r2SCAN meta-GGA gives BaGeAs2O8 in C2/m (-3% biaxial strain in the (001) plane) a static dielectric constant of 9.3.
DFT (PBEsol) gives Sr2AuO2Cl in R-3m a static dielectric constant of 8.6.
In experiments on unstrained ZnTiO3 (R-3), the static permittivity is 19 (ceramic, at 10 GHz). DFT (PBEsol) gives LiNbO3-type ZnTiO3 (-3% biaxial strain in the (0001) plane) a static dielectric constant of 30.5.
As measured, unstrained Mg2SiO4 (forsterite, Pnma) has a static permittivity of 6.22 (298 K). r2SCAN meta-GGA predicts that gamma-Mg2SiO4 (+3% biaxial strain in the (110) plane, other dimensions held) has a static dielectric constant of 8.7.
r2SCAN meta-GGA gives Zn4InGaO7 in P63/mmc (+1.2% biaxial strain in the (0001) plane) a static dielectric constant of 10.5.
DFT (PBEsol) gives CdBe2S2Se in Imm2 (-0.8% uniaxial strain along [100]) a static dielectric constant of 9.2.
r2SCAN meta-GGA gives CdPbO3 in R-3 (on the lattice of CdSnO3) (remark: doubtful) a static dielectric constant of 12.4.
DFT-LDA gives MgZrIrGa in F-43m (remark: doubtful) a static dielectric constant of 35.4.
DFT (PBEsol) predicts that TlPF4 in C2 has a static dielectric constant of 18.0.
DFT (PBEsol) predicts that Mg3N2 in P63/mmc has a static dielectric constant of 13.9.
r2SCAN meta-GGA predicts that RbAg3Te2 in P-3m1 (+0.8% biaxial strain in the (0001) plane) has a static dielectric constant of 7.0.
DFT (PBEsol) predicts that MgLa2GeO6 in C2/m has a static dielectric constant of 24.8.
r2SCAN meta-GGA predicts that RaInO6I in P312 has a static dielectric constant of 9.4.
DFT (PBEsol) gives Ba2AgAs in R-3m (remark: doubtful) a static dielectric constant of 18.6.
r2SCAN meta-GGA gives RbKMgH4 in I4mm (at 10 GPa) a static dielectric constant of 5.8.
DFT (PBEsol) predicts that CsYS2O8 in P-3m1 (on the lattice of CsScS2O8) has a static dielectric constant of 6.2.
DFT (PBEsol) gives MgBe3Se3Te in Pmm2 a static dielectric constant of 8.4.
In experiments on Ca3MgO4 (alloy, Fm-3m), the static permittivity is 10 (film, 15 nm, capacitance-voltage). r2SCAN meta-GGA gives Ca3MgO4 in Cmmm (+0.8% uniaxial strain along [001]) a static dielectric constant of 18.4.
r2SCAN meta-GGA gives MgIn2Se4 in I-42m a static dielectric constant of 9.1.
Measurements on Ga2O3 (C2/m) find a static permittivity of 10.2. DFT (PBEsol) predicts that Ga2O3 in Ia-3 has a static dielectric constant of 13.0.
r2SCAN meta-GGA predicts that Al4GeSnO10 in Amm2 has a static dielectric constant of 13.7.
DFT (PBEsol) gives CsNaPH in P3m1 (at 1 GPa) a static dielectric constant of 9.8.
r2SCAN meta-GGA predicts that Na2YScSeS3 in Pm has a static dielectric constant of 14.2.
r2SCAN meta-GGA gives La2YScO6 in P-6m2 a static dielectric constant of 19.9.
PBEsol+D3(BJ)-ATM gives KTaF6 in Fm-3m (on the lattice of RbTaF6) a static dielectric constant of 4.3.
DFT (PBEsol) predicts that Cu2B2S3Se in C2 has a static dielectric constant of 10.1.
DFT (PBEsol) predicts that ordered Ba0.2Ca0.8Te in C2/m has a static dielectric constant of 13.0.
DFT (PBEsol) gives K2HfF4BrCl in Cm (at 6 GPa) a static dielectric constant of 7.1.
r2SCAN meta-GGA gives CsHgBiF6 in P3 a static dielectric constant of 19.1.
r2SCAN meta-GGA predicts that KRbH2F4 in I422 (at 4 GPa) has a static dielectric constant of 5.4.
DFT (PBEsol) gives CsNaLiTaS4 in I-4 (at 3 GPa) a static dielectric constant of 7.8.
r2SCAN meta-GGA predicts that Na2PbSnCl6 in R3 has a static dielectric constant of 17.1.